r2SCAN meta-GGA run on tetragonal Hg2 Li1 Mg1 (No. 123) finished: r2SCAN electron-phonon resistivity at 300 K in the lowest-resistivity direction = 8.27 μΩ-cm, r2SCAN electrical resistivity anisotropy ratio (max/min) = 1.04, Ziman resistivity ρ_e-ph at T = 77 K (r²SCAN) = 1.82 μΩ-cm, r2SCAN relative temperature coefficient of the electron-phonon resistivity, d(ln ρ)/dT, at 300 K = 0.35 % per K, Drude transport lifetime τ_tr at T = 300 K = 7.9 fs, ħω_p (r²SCAN) = 8.55 eV
r2SCAN meta-GGA run on Ti2P (P-62m) finished: r2SCAN electron-phonon resistivity at 300 K in the lowest-resistivity direction = 131.07 μΩ-cm
r2SCAN meta-GGA run on hexagonal Al1 N1 Ti2 (No. 194) finished: r2SCAN electron-phonon resistivity at 300 K in the lowest-resistivity direction = 16.02 μΩ-cm, r2SCAN electrical resistivity anisotropy ratio (max/min) = 1.49, Ziman resistivity ρ_e-ph at T = 77 K (r²SCAN) = 0.96 μΩ-cm, r2SCAN relative temperature coefficient of the electron-phonon resistivity, d(ln ρ)/dT, at 300 K = 0.46 % per K, Drude transport lifetime τ_tr at T = 300 K = 17.5 fs, ħω_p (r²SCAN) = 3.94 eV
r2SCAN meta-GGA run on rhombohedral Be3 Li2 Si1 (No. 166) finished: r2SCAN electron-phonon resistivity at 300 K in the lowest-resistivity direction = 8.26 μΩ-cm, r2SCAN electrical resistivity anisotropy ratio (max/min) = 1.23, Ziman resistivity ρ_e-ph at T = 77 K (r²SCAN) = 0.35 μΩ-cm, phonon-limited temperature coefficient of resistivity α (300 K) = 0.497 % per K, r2SCAN Drude scattering time τ at 300 K = 20.4 fs, ħω_p (r²SCAN) = 5.03 eV
r2SCAN meta-GGA run on tetragonal H2 Pd3 Sc1 (No. 139) finished: r2SCAN electron-phonon resistivity at 300 K in the lowest-resistivity direction = 11.78 μΩ-cm, r2SCAN electrical resistivity anisotropy ratio (max/min) = 1.23, Ziman resistivity ρ_e-ph at T = 77 K (r²SCAN) = 1.39 μΩ-cm, phonon-limited temperature coefficient of resistivity α (300 K) = 0.429 % per K, r2SCAN Drude scattering time τ at 300 K = 22.9 fs, ħω_p (r²SCAN) = 4.13 eV
r2SCAN meta-GGA run on rocksalt LuS finished: r2SCAN electron-phonon resistivity at 300 K in the lowest-resistivity direction = 26.72 μΩ-cm
r2SCAN meta-GGA run on tetragonal H1 Mg1 Pt1 (No. 123) finished: r2SCAN electron-phonon resistivity at 300 K in the lowest-resistivity direction = 3.42 μΩ-cm, r2SCAN electrical resistivity anisotropy ratio (max/min) = 2.92, Ziman resistivity ρ_e-ph at T = 77 K (r²SCAN) = 1.22 μΩ-cm, r2SCAN relative temperature coefficient of the electron-phonon resistivity, d(ln ρ)/dT, at 300 K = 0.406 % per K, r2SCAN Drude scattering time τ at 300 K = 13.8 fs, ħω_p (r²SCAN) = 7.63 eV
r2SCAN meta-GGA run on Sc2InH2 (I4/mmm) finished: r2SCAN electron-phonon resistivity at 300 K in the lowest-resistivity direction = 16.38 μΩ-cm, r2SCAN electrical resistivity anisotropy ratio (max/min) = 2.52, Ziman resistivity ρ_e-ph at T = 77 K (r²SCAN) = 3.39 μΩ-cm, r2SCAN relative temperature coefficient of the electron-phonon resistivity, d(ln ρ)/dT, at 300 K = 0.379 % per K, Drude transport lifetime τ_tr at T = 300 K = 17.1 fs, ħω_p (r²SCAN) = 3.74 eV
r2SCAN meta-GGA run on Ca2RhPdH6 (Fm-3m) finished: r2SCAN electron-phonon resistivity at 300 K in the lowest-resistivity direction = 6.30 μΩ-cm, r2SCAN electrical resistivity anisotropy ratio (max/min) = 1, Ziman resistivity ρ_e-ph at T = 77 K (r²SCAN) = 0.59 μΩ-cm, phonon-limited temperature coefficient of resistivity α (300 K) = 0.602 % per K, r2SCAN Drude scattering time τ at 300 K = 34.4 fs, ħω_p (r²SCAN) = 4.75 eV
r2SCAN meta-GGA run on hexagonal In2 Mg1 Ni3 (No. 191) finished: r2SCAN electron-phonon resistivity at 300 K in the lowest-resistivity direction = 5.80 μΩ-cm
r2SCAN meta-GGA run on 1T-PdTe2 finished: r2SCAN electron-phonon resistivity at 300 K in the lowest-resistivity direction = 22.05 μΩ-cm, r2SCAN electrical resistivity anisotropy ratio (max/min) = 1.2, Ziman resistivity ρ_e-ph at T = 77 K (r²SCAN) = 4.82 μΩ-cm, r2SCAN relative temperature coefficient of the electron-phonon resistivity, d(ln ρ)/dT, at 300 K = 0.345 % per K, r2SCAN Drude scattering time τ at 300 K = 7.3 fs, ħω_p (r²SCAN) = 5.35 eV [measured: plasma energy = 4.5 eV (roughly, in the basal plane, at a low temperature, from the optical conductivity's spectral weight, on a single crystal)]
r2SCAN meta-GGA run on hexagonal Be1 Te2 Ti6 (No. 189) finished: r2SCAN electron-phonon resistivity at 300 K in the lowest-resistivity direction = 97.37 μΩ-cm
r2SCAN meta-GGA run on trigonal H1 Ni1 Si1 Zr1 (No. 156) finished: r2SCAN electron-phonon resistivity at 300 K in the lowest-resistivity direction = 46.89 μΩ-cm, r2SCAN electrical resistivity anisotropy ratio (max/min) = 1.31, Ziman resistivity ρ_e-ph at T = 77 K (r²SCAN) = 10.72 μΩ-cm, phonon-limited temperature coefficient of resistivity α (300 K) = 0.36 % per K, r2SCAN Drude scattering time τ at 300 K = 4.4 fs, ħω_p (r²SCAN) = 4.48 eV
r2SCAN meta-GGA run on tetragonal Ba2 H4 Rh1 (No. 139) finished: r2SCAN electron-phonon resistivity at 300 K in the lowest-resistivity direction = 15.88 μΩ-cm, r2SCAN electrical resistivity anisotropy ratio (max/min) = 8.13, Ziman resistivity ρ_e-ph at T = 77 K (r²SCAN) = 4.36 μΩ-cm, r2SCAN relative temperature coefficient of the electron-phonon resistivity, d(ln ρ)/dT, at 300 K = 0.386 % per K, r2SCAN Drude scattering time τ at 300 K = 21.6 fs, ħω_p (r²SCAN) = 3.18 eV
r2SCAN meta-GGA run on hexagonal H1 Pt3 Y1 (No. 194) finished: r2SCAN electron-phonon resistivity at 300 K in the lowest-resistivity direction = 9.49 μΩ-cm, r2SCAN electrical resistivity anisotropy ratio (max/min) = 8.32, Ziman resistivity ρ_e-ph at T = 77 K (r²SCAN) = 4.23 μΩ-cm, r2SCAN relative temperature coefficient of the electron-phonon resistivity, d(ln ρ)/dT, at 300 K = 0.365 % per K, r2SCAN Drude scattering time τ at 300 K = 25.1 fs, ħω_p (r²SCAN) = 2.92 eV
r2SCAN meta-GGA run on orthorhombic Al1 B6 Ho2 Ni2 (No. 65) finished: r2SCAN electron-phonon resistivity at 300 K in the lowest-resistivity direction = 20.13 μΩ-cm, r2SCAN electrical resistivity anisotropy ratio (max/min) = 1.32, Ziman resistivity ρ_e-ph at T = 77 K (r²SCAN) = 1.71 μΩ-cm, phonon-limited temperature coefficient of resistivity α (300 K) = 0.479 % per K, r2SCAN Drude scattering time τ at 300 K = 13.3 fs, ħω_p (r²SCAN) = 4.06 eV